PBE predicts that LiNa2SbO4 in P-6m2 (+1% (0001) biaxial strain) has an energy relative to the unstrained cell of 1.311 meV/atom and a mean in-plane stress, positive in tension of 1.557 GPa.

PET-MAD-S 1.6 (machine-learned potential) predicts that NiPt3Si4 in Pm ((001) plane strained biaxially by +2%, remaining dimensions unchanged) has an energy relative to the unstrained cell of 12.78 meV/atom and a mean in-plane stress, positive in tension of 6.839 GPa.

PBEsol predicts that CeBaNaAsO6 in F-43m (-3% (001) biaxial strain) has a density of 6.078 g/cm³, a mean distance to the nearest neighbour of 2.054 Å, a shortest distance from Ba to its first shell of neighbours of 2.795 Å, a longest distance from Ba to its first shell of neighbours of 2.864 Å and a strain normal to the (001) plane of 1.862 %.

WC predicts that Li2BaSe2 in I4/mmm (remark: without LO-TO splitting) has a highest zone-center phonon frequency of 417 cm⁻¹.

PBE gives MnP-type chromium monoarsenide (-0.8% (100) biaxial strain) a volume of 15.7 Å³ per atom. In experiments on unstrained CrAs (Pnma), the volume is 15.57 Å³/atom (diffraction).

PET-OMAD-S (machine-learned potential) gives defect chalcopyrite zinc selenogallate a formation energy of -0.62 eV per atom.

MACE-MPA-0 (machine-learned potential) predicts that MoVN2 in P3m1 (-1.5% (0001) biaxial strain) has a volume of 9.3 Å³ per atom.

rVV10 gives ordered GeS0.5Se0.5 in Pmn21 a longest distance from Ge to its first shell of neighbours of 2.631 Å.

r2SCAN predicts that bct elemental silicon in I4/mmm has an elastic constant C33 of 198.7 GPa, an elastic constant C44 of 54.86 GPa, a Poisson's ratio (Hill average) of 0.260, a Vickers hardness (empirical estimate) of 7.624 GPa, a longitudinal speed of sound in a polycrystal of 8.437 km/s and a transverse speed of sound in a polycrystal of 4.807 km/s. When Si (Fd-3m) is measured, the Vickers hardness is 11.7 GPa (175 g load), the longitudinal speed of sound is 8.99 km/s (single crystal) and the transverse speed of sound is 5.33 km/s. When Si (cubic, Fd-3m) is measured, the Poisson's ratio is 0.28.

MACE-MPA-0 (machine-learned potential) predicts that BaSr2Sn3O9 in P-3m1 has an elastic constant C44 of 83.46 GPa, a Poisson's ratio (Hill average) of 0.256, a longitudinal speed of sound in a polycrystal of 6.175 km/s, a transverse speed of sound in a polycrystal of 3.536 km/s and an elastic Debye temperature of 483.6 K.

LDA predicts that B3 beryllium selenide (+2% uniaxial strain parallel to [110]) has an energy relative to the unstrained cell of 2.714 meV/atom and a uniaxial stress, positive in tension of 2.719 GPa.

SevenNet-0 (machine-learned potential) gives VFe2Hf in Fm-3m a formation energy of -0.22 eV per atom.

LDA gives ordered Ge0.75Sn0.25 in P-4m2 (+1.2% uniaxial strain parallel to [110]) a density of states within about 0.2 eV of the Fermi level of 0.038 states/eV per atom, an energy relative to the unstrained cell of 0.913 meV/atom and a uniaxial stress, positive in tension of 0.990 GPa.

PBEsol gives Sn2CdCa in Amm2 a formation energy of -0.28 eV per atom.

PET-OMAD-S (machine-learned potential) predicts that InSc2YN4 in I4/mmm has a volume of 12.4 Å³ per atom.

MACE-MPA-0 (machine-learned potential) gives SnHfSiGeO8 in I-4m2 an elastic constant C44 of 60.74 GPa.

optB86b-vdW predicts that RuAl3Ta4 in Im-3m (remark: doubtful: the cell is unstable against strain in DFT) has an elastic constant C11 of 118.0 GPa, an elastic constant C12 of 213.6 GPa and an elastic constant C44 of 42.51 GPa.

CHGNet 0.3.0+D3(BJ) (machine-learned potential) gives tellurium-I a volume of 33.6 Å³ per atom. Experiment gives Te (P3121) a volume of 33.99 Å³/atom (diffraction).

GLLB-SC gives NaInO2 in R-3m (+2.4% biaxial strain in the (0001) plane) (remark: doubtful) a hole mass (harmonic mean over directions) of 2.107 m_e.

SevenNet-l3i5 (machine-learned potential) gives BiMg2 in P-6m2 (remark: doubtful: it relaxed to a cell whose proportions differ from the given one's by over 8%) a lowest optical phonon at the zone centre (negative if imaginary) of -49.71 cm⁻¹.

r2SCAN gives Ba2H6CoO6 in P21/c (+1.2% (010) biaxial strain) a largest spin moment on one atom of 2.532 μB.

rev-vdW-DF2 predicts that rock salt lead monoselenide has a computed band gap of 0.35 eV. Measurements on it find a band gap of 0.26 eV (295 K, optical absorption edge).

rev-vdW-DF2 gives ReWTe4 in P-6m2 (at 4 GPa) a density of states within about 0.2 eV of the Fermi level of 0.625 states/eV per atom.

MACE-MPA-0 (machine-learned potential) gives Be6CdCaS8 in P-42m a shear modulus (Hill average) of 22.61 GPa, a Young's modulus (Hill average) of 61.35 GPa, an elastic constant C11 of 103.6 GPa, an elastic constant C12 of 54.61 GPa, an elastic constant C13 of 55.03 GPa and an elastic constant C33 of 105.0 GPa.